| formula | symmetry | case | functional | remark | result | experiment |
|---|---|---|---|---|---|---|
| Sc2InN3 | P-3m1 | neutral In vacancy, 48-atom cell, from the pure elements | DFT (PBEsol) | doubtful | E_form 4.85 eV | - |
| 1T-HfSe2 | P-3m1 | sheet, 1 layer | DFT-LDA | - | calculated minimum direct energy gap 1.329 eV | bulk HfSe2 (1T, P-3m1): smallest direct gap 2.02 eV (reflectivity) |
| ruthenium palladium aluminum iodide (RuPd4AlI2) | I4/mmm | - | PBE+D3(BJ) | - | electronic DOS in a window of about ±0.2 eV centered on the Fermi energy 0.841 states/eV per atom | - |
| intermetallic SrHf5 | P2/m | (110) face, d_slab = 8.3 Å | r2SCAN meta-GGA | - | vacuum work function 2.99 eV | - |